DFT results

When WMoS4 (Pmma) is calculated with SevenNet-0+D3(BJ) (machine-learned potential), the volume per atom is 17 A^3/atom.
We ran GFN1-xTB (tight binding) on Sn7Ge (P-43m) and found that its volume per atom is 33 A^3/atom.
When Mo1 S1 Se4 Te3 Ti1 W2 (Pm) is calculated with PBE+D3(BJ), the volume per atom is 21 A^3/atom.
When Bi1 Nb1 O4 (I4₁/amd) is calculated with LDA+U, the volume per atom is 15 A^3/atom. Experimentally, Bi1 Nb1 O4 (P-1) has a volume of 13.55 Å³/atom (diffraction).
We ran PET-OMat-S+D3(BJ) (machine-learned potential) on BaSbBr (Fdd2) and found that its volume per atom is 38 A^3/atom.
We ran PET-MAD-S 1.6 (machine-learned potential) on As3 Ga1 In2 (I4̄m2) and found that its volume per atom is 27 A^3/atom.
We ran DFT (PBEsol) on As1 Li9 Sb2 (Cmcm) and found that its volume per atom is 18 A^3/atom.
When K4Ta3NbS12 (R3m) is calculated with DFT (PBEsol), the volume per atom is 23 A^3/atom.
When Nb1 Sc1 Si4 (F222) is calculated with PET-OMat-S (machine-learned potential), the volume per atom is 16 A^3/atom.
We ran r2SCAN meta-GGA on Ge3 Si2 Sn1 (Cmc2₁) and found that its volume per atom is 23 A^3/atom.
When O6 Sr2 Ti1 Zr1 (I4/m) is calculated with SevenNet-l3i5 (machine-learned potential), the volume per atom is 13 A^3/atom.
We ran PBE+D3(BJ) on Cr1 Ge1 Te3 (R3̄) and found that its volume per atom is 26 A^3/atom. Experiment gives it a volume of 27.36 Å³/atom (270 K, diffraction).
We ran PBE+D4 on zinc-blende GaP (F-43m) and found that its volume per atom is 20 A^3/atom. When it is measured, the volume is 20.24 Å³/atom (diffraction).
When Na2 Nb1 O6 Ta1 (P4/m) is calculated with DFT (PBEsol), the volume per atom is 12 A^3/atom.
When Co1 Ni1 Ru1 (P2₁/m) is calculated with DFT (PBEsol), the volume per atom is 11 A^3/atom.
We ran DFT (PBEsol) on C8 Cs1 (P6/mmm) and found that its volume per atom is 14 A^3/atom.
We ran PET-OMat-S (machine-learned potential) on In5P2AsSb2 (Cm) and found that its volume per atom is 31 A^3/atom.
When Pt1 S2 Se2 Sn1 (C2/m) is calculated with PBE+D3(BJ), the volume per atom is 22 A^3/atom.
When Ga1 In1 N3 Y1 (Cm) is calculated with revPBE, the volume per atom is 16 A^3/atom.
When Al1 In3 N8 Sc4 (Cm) is calculated with PET-MAD-S 1.6+D3(BJ) (machine-learned potential), the volume per atom is 11 A^3/atom.
We ran DFT (PBEsol) on Cu2 Pd1 Zr1 (P4/mmm) and found that its volume per atom is 15 A^3/atom.
We ran DFT (PBEsol) on ordered HgS₀.₅Te₀.₅ (R3m) and found that its volume per atom is 30 A^3/atom.
When Ge1 O4 Zr1 (C2/m) is calculated with DFT (PBEsol), the volume per atom is 13 A^3/atom. When Ge1 O4 Zr1 (I41/a) is measured, the volume is 10.41 Å³/atom (diffraction).
When B27-TiB is calculated with PET-OMat-S (machine-learned potential), the volume per atom is 11 A^3/atom. Experimentally, TiB (Pnma) has a volume of 10.67 Å³/atom (diffraction).
We ran SevenNet-0 (machine-learned potential) on ZnAsS (Pnma) and found that its volume per atom is 22 A^3/atom.
We ran MACE-MPA-0 (machine-learned potential) on C1 In2 O1 (R3m) and found that its volume per atom is 17 A^3/atom.
We ran DFT (PBEsol) on Ge3 N8 Si1 Sn2 (Pm) and found that its volume per atom is 13 A^3/atom.
We ran DFT-LDA on Co2 In9 K1 (P6/mmm) and found that its volume per atom is 22 A^3/atom. In the lab, Co2 In9 K1 (P6/mmm) shows a volume of 23.63 Å³/atom (293 K, diffraction).
When ordered WGe₀.₅Si₁.₅ (P4mm) is calculated with DFT (PBE), the volume per atom is 14 A^3/atom.
We ran r2SCAN meta-GGA on SnGeBi2Sb2Te8 (C2/m) and found that its volume per atom is 32 A^3/atom.
When Ca1 O6 Sr1 Ti2 (Fm3̄m) is calculated with DFT (PBEsol), the volume per atom is 12 A^3/atom.
When Ba2 O9 Sr1 Ti2 Zr1 (P3̄m1) is calculated with DFT (PBEsol), the volume per atom is 13 A^3/atom.